First-principles data

## SnTiZrS6, nanosheet
LDA results
calculated E_gap: 0.65 eV

## CdHg2Te3 [Imm2, #44]
PET-OMat-S (machine-learned potential) results
atomic volume: 36.8 Å³/atom

## cubic CsPbBr3 [Pm-3m]
GW (G₀W₀@PBE) results
calculated E_gap: 2.42 eV

## CaCuP [P63/mmc], +3% uniaxial strain along [0001]
PBEsol results
calculated E_gap: 0.00 eV
expt.: CaCuP (hexagonal, planar Cu-P sheets, P63/mmc): band gap 0.9 eV (film, optical transmission and reflection)

## Sn2NbSSe5, nanosheet, +2% in-plane biaxial strain
PBE results
near-Fermi-level density of states (DOS, window half-width ≈ 0.2 eV): 0.227 states/eV per atom
E_strained − E_unstrained: 6.615 meV per atom
mean normal membrane stress (tension positive): 1.287 N/m

## 4H-carborundum [P63mc, #186], initial space group P63mc
PBEsol results
remark: doubtful: it includes the strain energy of another functional's geometry
formation energy per atom: -0.27 eV per atom
expt.: formation enthalpy -66.6 kJ/mol (4H)

## AlBN2 [P-6m2, #187]
r²SCAN results
remark: doubtful
direction-averaged hole mass mh (harmonic mean): 1.922 m0

## AgNa3O [Pm-3m, #221], under biaxial strain of -0.8% in the (001) plane
MACE-MPA-0 (machine-learned potential) results
softest optical mode frequency at q = 0 (negative if unstable): 80.40 1/cm

## HfV2Si6 [C222]
PET-OMAD-S (machine-learned potential) results
remark: without LO-TO splitting
maximum zone-center phonon frequency (no LO-TO splitting): 418 1/cm

## ordered Rb3P0.5As0.5 [P-6m2, #187]
PBE+D3(BJ) results
atomic volume: 41.6 Å³/atom

## TiBiRu2O6 [R3]
PBEsol results
near-Fermi-level density of states (DOS, window half-width ≈ 0.2 eV): 0.698 states/eV per atom

## Si5GeN8 [Pm]
AM05 results
direction-averaged hole mass mh (harmonic mean): 1.024 m0

## Co7Pd [Fmmm, #69]
r²SCAN results
net spin moment: 1.66 μB per atom

## rocksalt calcium monoselenide
PBE+D3(BJ) results
atomic volume: 25.4 Å³/atom

## AlCuRu2 [Pmn21, #31], under biaxial strain of +4.5% in the (001) plane
PBEsol results
lattice parameter a: 4.518 angstrom
lattice parameter b: 4.758 angstrom
c lattice constant: 5.116 angstrom
mass per unit volume: 8.837 g/cm³
average nearest-neighbor distance ⟨dNN⟩: 2.547 angstrom
minimum distance from Cu to its nearest neighbors: 2.544 angstrom

## Nb3TaCN3 [R3m, #160]
LDA results
remark: doubtful: it includes the strain energy of another functional's geometry
formation energy per atom: -1.21 eV per atom

## Hf5C4N [R-3m, #166], under biaxial strain of +3.6% in the (0001) plane
MACE-MPA-0 (machine-learned potential) results
E_strained − E_unstrained: 55.30 meV per atom
average in-plane normal stress (+ tensile, − compressive): 18.08 GPa

## Co2Cu [I4/mcm]
PBEsol results
formation energy per atom: 0.43 eV per atom

## kieserite-type MgH2SeO5 [C2/c, #15], +3% [010] uniaxial strain
GLLB-SC results
calculated E_gap: 6.33 eV

## Al2YLaO6 [I-42m, #121]
AM05 results
remark: doubtful: it includes the strain energy of another functional's geometry
formation energy per atom: -3.25 eV per atom

## InGa3Al2N6 [Cm]
PET-MAD-S 1.6 (machine-learned potential) results
atomic volume: 11.7 Å³/atom

## niobium monophosphide [I41md, #109], under biaxial strain of +0.75% in the (100) plane
PBEsol results
c lattice constant: 11.37 angstrom
mass per unit volume: 6.561 g/cm³
average nearest-neighbor distance ⟨dNN⟩: 2.526 angstrom
minimum distance from Nb to its nearest neighbors: 2.522 angstrom
longest Nb bond length in the first coordination shell: 2.530 angstrom
lattice strain Δd/d0 of the (100) planes: -0.619 %
expt.: unstrained NbP (tetragonal, I41md): density 6.5 g/cm³ (298 K); unstrained NbP (β, NbAs type, I41md): a = 3.334, c = 11.378 Å

## AlGa2NAs2 [P3m1, #156]
PET-MAD-S 1.6 (machine-learned potential) results
Hill-averaged shear modulus GH: 42.94 GPa
isotropic Young's modulus in the Voigt–Reuss–Hill (VRH) scheme: 111.2 GPa
single-crystal elastic constant C11: 139.2 GPa
single-crystal elastic constant C12: 68.68 GPa
single-crystal elastic constant C13: 49.46 GPa
single-crystal elastic constant C33: 203.1 GPa

## Al9NbTa2 [Fmmm, #69]
WC results
remark: doubtful: it includes the strain energy of another functional's geometry
formation energy per atom: -0.36 eV per atom